Computed values

Pd₂Nb (Immm, #71) was studied in r2SCAN (remark: without LO-TO splitting), where its top zone-centre optical mode equals 195 cm^-1.
Within r2SCAN+U, Fe₆O₇F₅ (C2, #5) (remark: without LO-TO splitting) is found to have a top zone-centre optical mode of 727 cm^-1.
Within r2SCAN, YAsP₄ (P2₁/m, #11) (remark: without LO-TO splitting) is found to have a top zone-centre optical mode of 495 cm^-1.
RbY2CuS4 (Cmcm) was studied in r2SCAN (remark: without LO-TO splitting), where its top zone-centre optical mode equals 333 cm^-1.
In₂ZnSe₃S (P1, #1) was studied in r2SCAN+rVV10 (remark: without LO-TO splitting), where its top zone-centre optical mode equals 306 cm^-1.
BaSiTeO₆ (P3̄1c, #163) was studied in r2SCAN (remark: without LO-TO splitting), where its top zone-centre optical mode equals 815 cm^-1.
η-carbide-type Zn₃Ti₃O was studied in r2SCAN (remark: without LO-TO splitting), where its top zone-centre optical mode equals 497 cm^-1.
antifluorite diiridium phosphide was studied in r2SCAN (remark: without LO-TO splitting), where its top zone-centre optical mode equals 323 cm^-1.
WAgCa₂O₆ (P2₁/c, #14) was studied in r2SCAN (remark: has imaginary modes; without LO-TO splitting), where its top zone-centre optical mode equals 792 cm^-1.
Within r2SCAN, Cu₂Sr₂TeSeF₂ (P4mm, #99) (remark: without LO-TO splitting) is found to have a top zone-centre optical mode of 289 cm^-1.
Within r2SCAN, SnAgSeF (P4/nmm, #129) (remark: has imaginary modes; without LO-TO splitting) is found to have a top zone-centre optical mode of 242 cm^-1.
hexagonal zirconium monoxide (P6̄2m, #189) was studied in r2SCAN (remark: without LO-TO splitting), where its top zone-centre optical mode equals 529 cm^-1.
Within r2SCAN, MgRuO4 (Pnc2) (remark: without LO-TO splitting) is found to have a top zone-centre optical mode of 728 cm^-1.
Within r2SCAN+rVV10, Ba₃Te₂S (Immm, #71) (remark: without LO-TO splitting) is found to have a top zone-centre optical mode of 172 cm^-1.
Within r2SCAN, Be3Al2Si6O18 (P6/mcc) (remark: without LO-TO splitting) is found to have a top zone-centre optical mode of 1258 cm^-1.
chromium sesquisulfide (P2₁/m, #11) was studied in r2SCAN (remark: without LO-TO splitting), where its top zone-centre optical mode equals 383 cm^-1. In experiments on Cr2S3 (R-3), the highest zone-centre phonon is 363.5 cm⁻¹ (powder, Raman).
Within r2SCAN, lithium zinc nitride (F4̄3m, #216) (remark: without LO-TO splitting) is found to have a top zone-centre optical mode of 482 cm^-1.
W2MoTe2Se4 (P3m1) was studied in r2SCAN+rVV10 (remark: without LO-TO splitting), where its top zone-centre optical mode equals 303 cm^-1.
ZrAsO₄F (C2/m, #12) was studied in r2SCAN (remark: without LO-TO splitting), where its top zone-centre optical mode equals 956 cm^-1.
Within r2SCAN+rVV10, Rb2PdSe2 (Immm) (remark: without LO-TO splitting) is found to have a top zone-centre optical mode of 233 cm^-1.
WC-type NbN (P-6m2) was studied in r2SCAN (remark: without LO-TO splitting), where its top zone-centre optical mode equals 534 cm^-1.
Within r2SCAN+rVV10, Sr2GeS4 (P21/m) (remark: has imaginary modes; without LO-TO splitting) is found to have a top zone-centre optical mode of 419 cm^-1.
Within r2SCAN, europium thiosilicate (P2₁/m, #11) (remark: has imaginary modes; without LO-TO splitting) is found to have a top zone-centre optical mode of 540 cm^-1.
Co₃U₂Ge (P6₃/mmc, #194) was studied in r2SCAN (remark: without LO-TO splitting), where its top zone-centre optical mode equals 322 cm^-1.
Within r2SCAN, Sr₂Si₅N₈ (Pmn2₁, #31) (remark: without LO-TO splitting) is found to have a top zone-centre optical mode of 1159 cm^-1.
Within r2SCAN+rVV10, ZnNdCsTe₃ (Cmcm, #63) (remark: without LO-TO splitting) is found to have a top zone-centre optical mode of 185 cm^-1.
Within r2SCAN, Heusler TiCo₂Si (remark: without LO-TO splitting) is found to have a top zone-centre optical mode of 328 cm^-1.
TaCr₃Cu₂S₈ (R3̄m, #166) was studied in r2SCAN (remark: has imaginary modes; without LO-TO splitting), where its top zone-centre optical mode equals 412 cm^-1.
NaPTeO₅ (P1̄, #2) was studied in r2SCAN (remark: without LO-TO splitting), where its top zone-centre optical mode equals 1174 cm^-1.
Al₅AgSe₈ (P4̄2m, #111) was studied in r2SCAN+rVV10 (remark: without LO-TO splitting), where its top zone-centre optical mode equals 429 cm^-1.
Within r2SCAN, MgAs2O6 (P-31m) (remark: without LO-TO splitting) is found to have a top zone-centre optical mode of 753 cm^-1.
Within r2SCAN, Cu₂CaO₃ (Pmmn, #59) (remark: without LO-TO splitting) is found to have a top zone-centre optical mode of 648 cm^-1.